Formula, Space group, Theory, Calculated band gap [eV], measured
calcium magnesium nitride, P-3m1, HSE06 hybrid DFT, 3.28, "band gap 3.2 eV (trigonal P-3m1, powder, 300 K, diffuse reflectance)"
LiMg4S4Cl, I4/mmm, HSE06 hybrid DFT, 4.06, -
cesium barium magnesium fluoride (CsBaMgF5), P4/nmm, HSE06 hybrid DFT, 7.95, -
LaTa2W2O11ClF, P21/m, r²SCAN+D4, 0.00, -
LiGdHg14Be4Se20, P1, HSE06 hybrid DFT, 1.03, -
mercury beryllium selenide (Hg4BeSe5), I-4, HSEsol, 0.57, -
LiAlTa2WO10, P-421m, r2SCAN meta-GGA, 3.28, -
LuBO3, Pnma, r2SCAN meta-GGA, 5.39, -
calcium iridium silicide (CaIr2Si), Cmcm, r2SCAN meta-GGA, 0.00, -
lutetium chromium oxide (Lu2Cr3O12), Fddd, r²SCANh, 3.09, -
CaYAlTiO6, Pc, DD-r²SCANH with spin-orbit coupling, 5.80, -
Al2Si2Se7, C2, DD-RSH-CAM with spin-orbit coupling, 3.51, -